DFT results

| compound | symmetry | system | experimental value | theory | remark | result |
|---|---|---|---|---|---|---|
| HoCo3B2 | P6/mmm | - | saturation moment per atom = 1.627 μB (magnetization at 4.2 K up to 7 T) | LDA | - | net magnetic moment 0.68 μB per atom |
| Pb₃O₄ | Pbam | +1% uniaxial deformation along [100], cell otherwise fixed | - | HSEsol+SOC | - | mean electron effective mass 0.45 electron masses |
| Cs2AuH5 | I4mm | -1% biaxial strain in the (001) plane | - | r²SCAN | - | mean electron effective mass 0.75 electron masses |
| MgFeMnV | F4̄3m | - | - | GGA-PBEsol | doubtful | elastic constant C12 106.4 GPa; elastic constant C44 72.56 GPa; largest spin moment on one atom 1.899 μB; Poisson's ratio (Hill average) 0.302; longitudinal speed of sound in a polycrystal 6.139 km/s; transverse speed of sound in a polycrystal 3.272 km/s |